DFT results

formula & space group & case & theory & remark & result & expt. \\
\hline
BaTiS3 & Pm-3m & - & PET-MAD-S 1.6 (machine-learned potential) & - & volume 22.5 Å³/atom & BaTiS3 (P63/mmc): volume 22.92 Å³/atom (diffraction) \\
Mg1 N3 P1 Zn1 & #8 & 1 + 1 superlattice & N12 & - & mean electronic relative permittivity 4.614; long-wavelength refractive index (mean over directions) 2.148 & - \\
ordered Zr0.5Ti0.5Te2 & #12 & - & r²SCAN+D3(BJ) & - & energy of formation -0.93 eV/atom & - \\
Ir4 Sb4 Sc1 Ta2 Y1 & #4 & 2 + 2 superlattice & r2SCAN meta-GGA & - & mean distance from Y to its 10 nearest neighbours 3.037 Å; mean distance from Sc to its 10 nearest neighbours 3.000 Å & - \\
Hg1 In2 S4 & #82 & - & PET-OMat-S (machine-learned potential) & - & volume 27.2 Å³/atom & Hg1 In2 S4 (Fd-3m): volume 22.57 Å³/atom (diffraction) \\
Li2Au2SeS & Amm2 & 1 + 1 superlattice & WC & doubtful: it includes the strain energy of another functional's geometry & energy of formation -0.59 eV/atom & - \\
Co2TeSeS2 & Pm & 1 + 1 superlattice & MACE-MPA-0 (machine-learned potential) & - & bulk modulus 106 GPa & - \\
ordered ZrIn0.5Al0.5 & #65 & - & OFR2 & - & density of states within about 0.4 eV of the Fermi level 0.678 states/eV per atom & - \\
Cu2Al3 & P-3m1 & - & rev-vdW-DF2 & - & density of states within about 0.4 eV of the Fermi level 0.261 states/eV per atom & - \\
Cu1 Hg1 Mn2 Zn6 Zr2 & #160 & 1 + 1 superlattice & SevenNet-l3i5 (machine-learned potential) & - & elastic constant C44 33.71 GPa; Poisson's ratio (Hill average) 0.325; longitudinal speed of sound in a polycrystal 4.151 km/s; transverse speed of sound in a polycrystal 2.114 km/s; elastic Debye temperature 278.4 K & - \\
epsilon-TiO & - & - & RPA@r²SCAN & - & energy of formation -2.71 eV/atom & TiO (cubic, Fm-3m): formation enthalpy -519 kJ/mol (298 K) \\
LaRhBN & P4/nmm & - & rev-vdW-DF2 & - & density of states within about 0.4 eV of the Fermi level 0.227 states/eV per atom & - \\